Within HSE06, hexagonal GeLiN (P63mc) (remark: doubtful: it includes the strain energy of another functional's geometry) is found to have a formation energy of -0.34 eV/atom.
hexagonal MoN4Ta3 (P-6m2) was studied in SOGGA11, where its formation energy equals -1.02 eV/atom.
Sc5In3N8 (R-3m) was studied in HSE06, where its formation energy equals -1.18 eV/atom.
tetragonal Cu2IrMn (I4/mmm) was studied in PBEsol, where its formation energy equals 0.08 eV/atom.
tetragonal AuPdZr4 (I422) was studied in r2SCAN+SOC, where its formation energy equals -0.48 eV/atom.
Ti4RhCu (Cmmm) was studied in WC, where its formation energy equals -0.37 eV/atom.
Within HSE06, tetragonal CuHf2 (P4/mmm) (remark: doubtful: it includes the strain energy of another functional's geometry) is found to have a formation energy of 0.00 eV/atom.
Zn4Si (Im-3m) was studied in AM05, where its formation energy equals 0.43 eV/atom.
Within rVV10, trigonal ordered WS0.75Se1.25 (P3m1) is found to have a formation energy of -0.61 eV/atom.
Within r²SCAN, InY4Zn2Al (R-3m) is found to have a formation energy of -0.48 eV/atom.
Within optB88-vdW, AlPTe3Se (P1) is found to have a formation energy of -0.15 eV/atom.
orthorhombic Au2Mn (Immm) was studied in OFR2, where its formation energy equals -0.16 eV/atom.
Within WC, ZnHg3Se4 (I-42m) (remark: doubtful: it includes the strain energy of another functional's geometry) is found to have a formation energy of -0.33 eV/atom.
tetragonal Pb3Se4Zn (P4/mmm) was studied in HSE06, where its formation energy equals -0.52 eV/atom.
rhombohedral AlMo3PtTi3 (R3) was studied in PBEsol, where its formation energy equals -0.41 eV/atom.
Within WC, GaAl5N4P2 (P3m1) (remark: doubtful: it includes the strain energy of another functional's geometry) is found to have a formation energy of -0.85 eV/atom.
trigonal MnTe4Ti (P-3m1) was studied in HSE06 (remark: doubtful: it includes the strain energy of another functional's geometry), where its formation energy equals -0.56 eV/atom.
D0c AlPt3 was studied in r2SCAN+SOC, where its formation energy equals -0.70 eV/atom. Experiment gives AlPt3 (P4/mbm) a formation enthalpy of -280 kJ/mol (quoted from the de Boer 1988 and Pretorius 1991 compilations).
trigonal HgS3TeZn3 (P3m1) was studied in PBEsol+D3(BJ) (remark: doubtful: it includes the strain energy of another functional's geometry), where its formation energy equals -0.53 eV/atom.
cubic CoGaNi2 (F-43m) was studied in WC (remark: doubtful: it includes the strain energy of another functional's geometry), where its formation energy equals -0.16 eV/atom.
rhombohedral Al4InP4Sb (R3m) was studied in PET-OMat-S (machine-learned potential), where its formation energy equals -0.41 eV/atom.
Within r2SCAN+D3(BJ), monoclinic O8PtSSe (Cm) (remark: doubtful: it relaxed to a cell whose proportions differ from the given one's by over 8%) is found to have a formation energy of -0.77 eV/atom.
rhombohedral AgSn2 (R-3m) was studied in PBEsol, where its formation energy equals 0.00 eV/atom.
Within BEEF-vdW, cubic GaNbO4 (F-43m) is found to have a formation energy of -2.34 eV/atom.